First-principles data

r2SCAN gives tetragonal Hf2MnHg2 intermetallic (I4/mmm, #139) an atomic volume of 19.1 Å3/atom.

r2SCAN gives monoclinic Sr18BiV11O48 (strontium bismuth vanadium oxide) (Cm, #8) a formation energy from the elements of -3.02 eV atom⁻¹.

r2SCAN predicts that orthorhombic LuBi2Cu3O3Se3 (Pmmn, #59) has a mass per unit volume of 8.82 g/cm3, a decomposition energy (negative if stable) of 59 meV atom⁻¹ and an E_coh of 4.24 eV atom⁻¹.

r²SCAN+rVV10 predicts that orthorhombic Rb2CuAs (rubidium copper arsenide) (Cmcm, #63) has a total magnetic moment per atom of 0.00 μ_B/atom.

r2SCAN predicts that rhombohedral Pd3B (palladium boride) (R-3c, #167) has an atomic volume of 13.2 Å3/atom. Measurements on Pd3B (Pnma) find a volume of 12.49 Å³/atom (diffraction).

HSE06 gives tetragonal Si5O4Se6 (P4_2/m, #84) a calculated Eg^dir of 3.86 eV and a calculated fundamental gap including spin–orbit effects of 3.85 eV.

r2SCAN predicts that the (0001) surface of KBe2(BO3)F2 (R32) has a γ_surf of 0.38 J/m^2.

r2SCAN predicts that orthorhombic Y2SiO4Te (Pbcm, #57) has a formation energy from the elements of -3.16 eV atom⁻¹.

r2SCAN predicts that tetragonal Sc13N15 (scandium nitride) (I4mm, #107) has a mass per unit volume of 3.75 g/cm3, a decomposition energy (negative if stable) of 56 meV atom⁻¹ and an E_coh of 6.40 eV atom⁻¹.

r2SCAN predicts that the (010) surface of Ba2TiO4 (P21/c) has a γ_surf of 0.67 J/m^2.

r²SCAN+rVV10 predicts that tetragonal ZrNi8InGa6 intermetallic (P4/mmm, #123) has a bulk modulus B0 of 171 GPa.

r2SCAN predicts that Ti3Mo2GeC4 (P63/mmc) has an atomic volume of 11.3 Å3/atom.

r²SCAN+U+rVV10 predicts that monoclinic CuAlO(AsO4) (P2_1/m, #11) has an energy cost of exfoliation per unit area (ΔE_exf) of 30.1 meV/Å^2 and an exfoliation energy without dispersion correction of 14.5 meV/Å^2.

r²SCAN+U predicts that monoclinic Mg32V7MoO40 (magnesium vanadium molybdenum oxide) (P2/m, #10) has a formation energy from the elements of -2.80 eV atom⁻¹.

r2SCAN predicts that Na5Ir4O12 (P-1) has an atomic volume of 12.1 Å3/atom.

r²SCAN+rVV10 predicts that BiSnNb2S4 (P3m1) has a formation energy from the elements of -0.91 eV atom⁻¹.

r²SCAN, calibrated gives triclinic MoZn4In7Sn4P15Cl (P1, #1) (element: Sn) a ¹¹⁹Sn isomer shift of 1.80 mm/s.

r2SCAN predicts that orthorhombic Nb3Ni2Si (niobium nickel silicide) (Imma, #74) has an average energy of a set of vacancies of 2.09 eV.

r2SCAN gives Hf4TlPbB6 (P3m1) a calculated energy gap of 0.00 eV.

the study of adsorption in HSE06+D4 (starting from r²SCAN's structures) predicts that the (110) surface plane of orthorhombic Tl3VO4 (thallium vanadium oxide) (Imm2, #44) (slab: large) has an E_ads of OH (HSE06+D4) of 1.70 eV.

PBEsol ΔSCF, scaled to measurement gives monoclinic LiBaAl3N4 (lithium barium aluminum nitride) (Cm, #8) an estimated position of the lowest-energy 4f–5d absorption of trivalent cerium of 2.32 eV.

r²SCAN+rVV10 gives CuAuBi3 (P21/m) a bulk modulus B0 of 67 GPa.

r2SCAN gives rhombohedral SrLa6ThZr6N14 (R-3, #148) a formation energy from the elements of -1.66 eV atom⁻¹.

r2SCAN gives a neutral Nb vacancy in NbOsSb (F-43m) an energy to create a vacancy of the most electropositive constituent of 4.16 eV and a change in total supercell magnetisation on introducing a vacancy of 1 μ_B.

r²SCAN+U predicts that the (10-1) surface plane of monoclinic Cu3Ge2Nb2O12 (C2/m, #12) has a γ_surf of 1.91 J/m^2.

r2SCAN predicts that tetragonal Si5C4 (P-4m2, #115) has a mass per unit volume of 3.01 g/cm3 and an E_coh of 6.15 eV atom⁻¹.

r2SCAN predicts that the (11-21) surface plane of hexagonal ZrPb2 intermetallic (P6_222, #180) has a workfunction of 4.00 eV.

PBEsol gives monoclinic Ti39S40 (titanium sulfide) (Cm, #8) a bulk modulus B0 of 152 GPa.

r²SCAN+rVV10 predicts that monoclinic IrOsSbTeSeS (Pc, #7) (nonmagnetic calculation) has an atomic volume of 19.2 Å3/atom.

r²SCAN+U predicts that orthorhombic LiCrVO4 (lithium chromium vanadium oxide) (Imma, #74) has a calculated energy gap of 1.03 eV.

r2SCAN predicts that the (321) surface of Ca4ScSn3 (I4/mcm) has a γ_surf of 0.80 J/m^2.

r2SCAN gives orthorhombic ZrNbNi6 intermetallic (Pmm2, #25) an atomic volume of 12.4 Å3/atom.